Q: What does HSE06+D3 give for PbO (lead(II) oxide) [P4/nmm]?
A: The high-frequency relative permittivity is 5.92.

Q: What does B3LYP give for hedenbergite (CaFeSi$_2$O$_6$)?
A: The high-frequency relative permittivity is 2.98.

Task: estimate the HSE06 result for ferroelectric lithium niobate [R3c] (on the r2SCAN structure) (remark: on the structure from r²SCAN).
Answer: high-frequency relative permittivity 4.57
In experiments on LiNbO3 (R3c), the electronic permittivity is 4.5 (single crystal, at 1060 nm, square of refractive index at 1.06 um).

Q: What does HSE06 give for Dy3Ga5O12 [Ia-3d]?
A: The high-frequency relative permittivity is 3.67.

Task: estimate the PBEsol result for chalcopyrite zinc tin phosphide [I$\bar{4}$2d].
Answer: high-frequency relative permittivity 12.5
Experiment gives it an electronic permittivity of 8.08 (chalcopyrite, 300 K).

Task: estimate the HSE06 result for thortveitite-type manganese pyrophosphate (on the r2SCAN+D4 structure) (remark: on the structure from r²SCAN+D4).
Answer: high-frequency relative permittivity 2.92

Task: estimate the LDA result for InP (indium phosphide).
Answer: high-frequency relative permittivity 11.6
In experiments on InP (F-43m), the electronic permittivity is 9.61.

Q: What does revPBE+D3 give for KI [Fm-3m]?
A: The high-frequency relative permittivity is 2.84.
Experimentally, it has an electronic permittivity of 2.7 (cubic).

Q: What does r2SCAN give for α-CsCl [Pm-3m] (on the r2SCAN+D4 structure)?
A: The high-frequency relative permittivity is 2.72.
As measured, it has an electronic permittivity of 2.6 (square of refractive index).

Task: estimate the PBE result for magnesium aluminate spinel [Fd$\bar{3}$m].
Answer: high-frequency relative permittivity 3.10
Experiment gives it an electronic permittivity of 2.77 (300 K, infrared reflectance).

Task: estimate the RPBE result for KCl (potassium chloride).
Answer: high-frequency relative permittivity 2.15
Experimentally, KCl (Fm-3m) has an electronic permittivity of 2.13 (NaCl type).

Task: estimate the PBE+D3 result for BaDy$_2$CuO$_5$ [Pnma].
Answer: high-frequency relative permittivity 6.55